Ta3NbC4 (Cmmm) by r2SCAN => average volume per atom 11.2 Å³ per atom
orthorhombic BeSiN2 (Pna2_1) by r2SCAN => average volume per atom 8.3 Å³ per atom; vs experiment: volume = 8.36 Å³/atom (diffraction)
Co21GaTiB6 (Fm-3m), random alloy by r2SCAN => average volume per atom 9.7 Å³ per atom
CaGe2O5 (Pbam) by r2SCAN => average volume per atom 10.8 Å³ per atom; vs experiment: CaGe2O5 (P1): volume = 11.28 Å³/atom (diffraction)
Rb3Ti3P7S25 (P63) by r2SCAN+rVV10 => average volume per atom 26.0 Å³ per atom
DyRu0.5Co0.5Si (Pnma), configurationally random alloy by r2SCAN => average volume per atom 17.1 Å³ per atom
Ba2LaCu2CoO7 (Pmmm) by r2SCAN => average volume per atom 13.9 Å³ per atom
V0.25Mg0.75S (Fm-3m), configurationally random alloy by r2SCAN => average volume per atom 17.2 Å³ per atom
Hf2TeSe3 (P-3m1) by r2SCAN+rVV10 => average volume per atom 26.9 Å³ per atom
Ti2InN0.25C0.75 (P6_3/mmc), configurationally random alloy by r2SCAN => average volume per atom 14.8 Å³ per atom
Mg2Si5N8 (Cc) by r2SCAN => average volume per atom 11.2 Å³ per atom
V0.125Pb0.875O (P4/nmm), configurationally random alloy by r2SCAN+rVV10 => average volume per atom 19.2 Å³ per atom
ZnSi0.125Sn0.875P2 (I-42d), configurationally random alloy by r2SCAN => average volume per atom 22.1 Å³ per atom
Ti3TeSe3 (C2/m), configurationally random alloy by r2SCAN+rVV10 => average volume per atom 21.0 Å³ per atom
anti-ThCr2Si2-type Gd2BiO2 by r2SCAN => average volume per atom 20.8 Å³ per atom
La0.125Bi0.875VO4 (I41/amd), random alloy by r2SCAN => average volume per atom 14.4 Å³ per atom
Sc0.5Ru0.5Al (Pm-3m), configurationally random alloy by r2SCAN (remark: The cell didn't keep the structure that is given, since its atoms moved up to 1.5 Å from their sites and it was strained by 7%, so its values are those of a distorted form) => average volume per atom 16.2 Å³ per atom
GaAl7N8 (Cm) by r2SCAN => average volume per atom 10.5 Å³ per atom
Y0.625Gd0.375VO3 (Pnma), configurationally random alloy by r2SCAN+U => average volume per atom 11.4 Å³ per atom
Co0.75Mn0.25Sn2 (I4/mcm), configurationally random alloy by r2SCAN => average volume per atom 18.9 Å³ per atom
Hf0.256W0.744S2 (R3m), configurationally random alloy by r2SCAN+rVV10 (remark: The semilocal gap was 0.11 eV narrower at other k-points than at the end members' valleys, so the gap is too wide by about that) => average volume per atom 18.9 Å³ per atom
SrNb2O6 (P2_1/c) by r2SCAN => average volume per atom 13.3 Å³ per atom; vs experiment: volume = 13.18 Å³/atom (diffraction)
BiSb3Te6 (P2_1/m) by r2SCAN+rVV10 => average volume per atom 34.7 Å³ per atom
NbCrP (Pnma) by r2SCAN => average volume per atom 13.6 Å³ per atom
Ni3Bi2 (P-3m1) by r2SCAN+rVV10 => average volume per atom 19.0 Å³ per atom
Cu2VAsO7 (C2/c), random alloy by r2SCAN => average volume per atom 13.0 Å³ per atom
KCl5 (Cm) by r2SCAN+rVV10 => average volume per atom 29.2 Å³ per atom
Pt0.619Nb0.381Se2 (P-3m1), random alloy by r2SCAN+rVV10 => average volume per atom 22.5 Å³ per atom
Ge3Te2Se (P3m1) by r2SCAN+rVV10 => average volume per atom 25.6 Å³ per atom
Ge0.364Cd0.636Se (P6_3mc), configurationally random alloy by r2SCAN+rVV10 (remark: The cell didn't keep the structure that is given, since its atoms moved up to 2.4 Å from their sites, so its values are those of a distorted form) => average volume per atom 27.3 Å³ per atom
Ca2Ni0.5Co0.5WO6 (P2_1/c), configurationally random alloy by r2SCAN+U => average volume per atom 11.6 Å³ per atom
Rh0.5Ga1.5O3 (R-3c), configurationally random alloy by r2SCAN => average volume per atom 9.9 Å³ per atom